4H-SiC, +1.5% (0001) biaxial strain by PBE => a-axis lattice constant 3.140 Å, c 10.10 Å, theoretical density 3.087 g/cc, average nearest-neighbor distance ⟨dNN⟩ 1.905 Å, shortest bond length from C to its first coordination sphere 1.901 Å, maximum distance from C to its first-shell neighbors 1.918 Å [measured: unstrained SiC (4H, P63mc): a = 3.08, c = 10.082 Å (298 K), density 3.2 g/cm³]
monoclinic In₅AlSb₆ [No. 8], uniaxial strain ε = -0.75% along [010] by PBE => a-axis lattice constant 24.18 Å, unit cell dimension b 4.616 Å, c 8.059 Å, theoretical density 5.216 g/cc, average nearest-neighbor distance ⟨dNN⟩ 2.811 Å, shortest bond length from Sb to its first coordination sphere 2.718 Å
trigonal Al₂Cu [No. 164], +1.2% (0001) biaxial strain by PBE => a-axis lattice constant 2.893 Å, c 6.217 Å, theoretical density 4.330 g/cc, average nearest-neighbor distance ⟨dNN⟩ 2.578 Å, shortest bond length from Cu to its first coordination sphere 2.578 Å, maximum distance from Cu to its first-shell neighbors 2.893 Å [measured: unstrained Al2Cu (θ, I4/mcm): density 4.36 g/cm³]
tetragonal MnFe₂Ni₂ [No. 123], uniaxial strain ε = -1.5% along [001] by PBE (remark: doubtful) => a-axis lattice constant 2.516 Å, c 17.71 Å, theoretical density 8.413 g/cc, average nearest-neighbor distance ⟨dNN⟩ 2.509 Å, shortest bond length from Ni to its first coordination sphere 2.507 Å, maximum distance from Ni to its first-shell neighbors 2.516 Å
alpha-quartz SiO2 [P3221], -0.5% biaxial strain in the (0001) plane by PBE => a-axis lattice constant 5.004 Å, c 5.523 Å, theoretical density 2.499 g/cc, average nearest-neighbor distance ⟨dNN⟩ 1.625 Å, shortest bond length from O to its first coordination sphere 1.625 Å, maximum distance from O to its first-shell neighbors 1.628 Å [measured: unstrained SiO2 (quartz (low, below 573 C), P3121): a = 4.913, c = 5.404 Å; unstrained SiO2 (α-quartz (low quartz), P3121): density 2.65 g/cm³]
TaNb2N3 [Cm], +0.75% uniaxial strain along [010] by PBEsol => a-axis lattice constant 7.639 Å, unit cell dimension b 2.952 Å, c 5.816 Å, theoretical density 10.59 g/cc, average nearest-neighbor distance ⟨dNN⟩ 2.210 Å, shortest bond length from Ta to its first coordination sphere 2.201 Å
cubic LuAuSn [No. 216] by PBEsol => a-axis lattice constant 6.558 Å, theoretical density 11.56 g/cc, average nearest-neighbor distance ⟨dNN⟩ 2.840 Å [measured: a = 6.565 Å (MgAgAs type)]
rhombohedral AgCrSe₂ [No. 160], +1% (0001) biaxial strain by PBE => a-axis lattice constant 3.792 Å, c 20.91 Å, theoretical density 6.079 g/cc, average nearest-neighbor distance ⟨dNN⟩ 2.556 Å, shortest bond length from Cr to its first coordination sphere 2.539 Å, maximum distance from Cr to its first-shell neighbors 2.595 Å [measured: unstrained AgCrSe2 (layered R3m, ordered Ag): a = 3.684, c = 21.238 Å (powder, 300 K, hexagonal setting, X-ray diffraction)]